DFT results

* HfS2 (Pa-3): HSE06@PBE calculated lowest direct bandgap 1.730 eV
* ZrTi3O8 (Cm), -3% biaxial strain in the (010) plane: rigid-ion Morse (force field) total energy per atom referenced to zero strain 27.77 meV/atom, mean biaxial stress (tension positive) -13.01 GPa
* ordered LiTa0.5Nb0.5O3 (R3), under uniaxial strain of -3% in the [0001] direction, other dimensions fixed: DFT (PBEsol) (remark: doubtful) directionally averaged hole effective mass (harmonic mean) 2.857 mₑ
* hafnium nitride (P63/mmc), starting prototype: NiAs: r2SCAN meta-GGA (remark: doubtful: it includes the strain energy of another functional's geometry) energy relative to the P63/mmc phase 327.6 meV/atom
* HfTaO4 (P21/c): DFT-LDA (remark: doubtful) N(E) within ~0.4 eV of EF 0.448 states/eV per atom
* ordered Ga0.25Al0.75N (P-4m2), under 10 GPa pressure: r2SCAN meta-GGA atomic volume 10 Å3/atom
* Ge4SSe2Te (Pm): HSE06 hybrid DFT calculated lowest direct bandgap 1.067 eV
* rubidium iodide (Pm-3m), in the KI lattice: DFT-LDA (remark: without LO-TO splitting) highest Γ-point phonon frequency 93 1/cm; vs experiment: RbI (Fm-3m): highest zone-centre phonon = 76 cm⁻¹ (film, far-infrared transmission)